{"formula": "β-sodium disulfide", "case": "at 6 GPa", "xc": "GGA-PBE", "remark": "without LO-TO splitting", "maximum zone-center phonon frequency (no LO-TO splitting) [cm^-1]": 454, "lab value": "NaS (P63/mmc) at ambient pressure: highest zone-centre phonon 450 cm⁻¹ (powder, Raman)"}
{"formula": "Pb", "sg": "Fm-3m", "xc": "PBEsol+SOC", "density of states within about 0.2 eV of the Fermi energy [states/eV per atom]": 0.510, "average band velocity magnitude at EF [10⁵ m/s]": 13.47}
{"formula": "Mg2LaNi9", "sg": "R-3m", "xc": "LAK", "calculated band-gap energy [eV]": 0.0}
{"formula": "Li4NH (lithium nitride hydride)", "sg": "I4_1/a", "case": "-1% biaxial strain in the (100) plane", "xc": "GGA-PBE", "calculated band-gap energy [eV]": 2.0}
{"formula": "SiGe5N8", "sg": "Pm", "xc": "PBE+D3", "electron band mass [m_0]": 0.28}
{"formula": "BiAlO3", "sg": "P4mm", "xc": "rev-vdW-DF2", "formation energy per atom [eV per atom]": -2.3}
{"formula": "Cu (copper)", "sg": "Fm-3m", "case": "at 5 GPa", "xc": "LDA", "volume per atom [Å^3/atom]": 11, "lab value": "Cu (Fm-3m) at ambient pressure: volume 11.81 Å³/atom (diffraction)"}
{"formula": "InS (indium monosulfide)", "sg": "I4/mcm", "case": "-1.5% uniaxial strain along [110]", "xc": "LDA", "unit-cell parameter a [Å]": 7.542, "cell parameter along the c axis [Å]": 6.493, "D_calc [g/cm^3]": 5.285, "average nearest-neighbor distance [Å]": 2.657, "shortest S nearest-neighbour distance [Å]": 2.474, "longest S bond length in the first coordination shell [Å]": 2.477, "lab value": "unstrained InS (Pnnm): density 5.18 g/cm³"}